1. MoAg2I4O14 (C2/c, #15): r²SCANh ΔEf -0.59 eV/atom
2. jacobsite (Fe2MnO4): HSE06+D3 (remark: D3 may have made this false) calculated minimum direct energy gap 1.56 eV
3. Bi2Mg2Ca (P-3m1, #164), on the r2SCAN+rVV10 structure: PBE0 calculated energy gap 1.63 eV
4. MgB4 (Pnma): r²SCAN+rVV10 atomic volume 8.9 Å³/atom; vs expt.: volume 9.04 Å³/atom (diffraction)
5. Rh2FeSn (I4/mmm): PBE atomic volume 15.2 Å³/atom
6. B20 AlPt: revTPSS ΔEf -1.02 eV/atom; vs expt.: formation enthalpy -47.95 kcal/mol, or -1.04 eV/atom (298 K)
7. AuCdCsS2 (Cmme, #67), on the r2SCAN+rVV10 structure: G0W0@r²SCAN, plus r²SCAN's shift by spin-orbit coupling calculated energy gap 3.53 eV; vs expt.: AuCdCsS2 (phase not stated): band gap 3.0 eV
8. zinc blende CdSe: optB88-vdW ΔEf -0.60 eV/atom; vs expt.: CdSe (P63mc): formation enthalpy -144.8 kJ/mol
9. SnZr2C MAX phase (P63/mmc, #194): rev-vdW-DF2 stiffness matrix element C33 241 GPa, stiffness matrix element C44 95.1 GPa, stiffness matrix element C66 82.8 GPa
10. FeLa4Sb2Se10 (Pbcm, #57): HSE06+D3 (remark: D3 may have made this false) ΔEf -1.59 eV/atom
11. Mg10Si3O14(OH)4 (Pnn2): vdW-DF-cx orientation-averaged shear modulus G 92.0 GPa, E_iso 227 GPa, isotropic Poisson's ratio 0.231, stiffness matrix element C11 262 GPa, stiffness matrix element C12 64.5 GPa, stiffness matrix element C13 88.1 GPa; vs expt.: Mg10Si3O14(OH)4 (superhydrous B, Pnnm): shear modulus 96.99 GPa (Hill average of single-crystal elastic constants), Poisson's ratio 0.24 (Hill average of single-crystal elastic constants)
12. Mn2ZnO4 (I41/amd, #141): r²SCAN0 (remark: in its own antiferromagnetic order) net spin moment 0.00 μ_B/atom
13. Fe2Ge3 (P-4c2): revPBE+D3 atomic volume 13.2 Å³/atom
14. CuLaOSe (P4/nmm, #129), on the r2SCAN structure: LC-ωPBE calculated energy gap 7.33 eV; vs expt.: band gap 2.8 eV (ZrCuSiAs type)
15. Mn2BaP2 (I4/mmm, #139): RPBE μ_spin(Mn) 3.21 Bohr magnetons; vs expt.: ordered moment 4.2 μB (ThCr2Si2-type tetragonal, powder, for Mn, neutron diffraction)
16. tetragonal GaAgS2: BLYP longitudinal velocity of sound 4.32 km/s, transverse acoustic velocity 2.25 km/s, θ_Debye 259 K; vs expt.: Debye temperature 255 K (T → 0 K)
17. ZnEu2Ge2OS6 (P-421m, #113): vdW-DF2 atomic volume 24.4 Å³/atom
18. L21 SnMnRh2: r²SCANh net spin moment 1.27 μ_B/atom; vs expt.: saturation moment per atom 0.775 μB (L2_1)
19. CrP4 (C2/c, #15): r²SCANh lattice constant a 5.201 Å, lattice constant b 10.870 Å, cell length c 6.138 Å, β 112.91 deg; vs expt.: a = 5.192, b = 10.761, c = 5.77 Å (powder X-ray diffraction, on the paper's own axes)
20. PbF2 (Fm-3m, #225): B3LYP lattice constant a 6.003 Å; vs expt.: a = 5.93 Å (β, fluorite, 298 K)
21. KV2O13I3 (Ima2, #46), on the r2SCAN structure: GLLB-SC calculated minimum direct energy gap 2.62 eV
22. hexagonal perovskite Ta4Ba5O15, on the r2SCAN+D4 structure: r2SCAN ion-clamped dielectric constant 4.40
23. CuB2O4 (I-42d): r2SCAN lattice constant a 11.483 Å, cell length c 5.626 Å; vs expt.: a = 11.528, c = 5.607 Å (tetragonal)
24. ZrCl4 (P2/c, #13): B3LYP (remark: it relaxed far from the starting structure) atomic volume 74.9 Å³/atom; vs expt.: volume 27.82 Å³/atom (diffraction)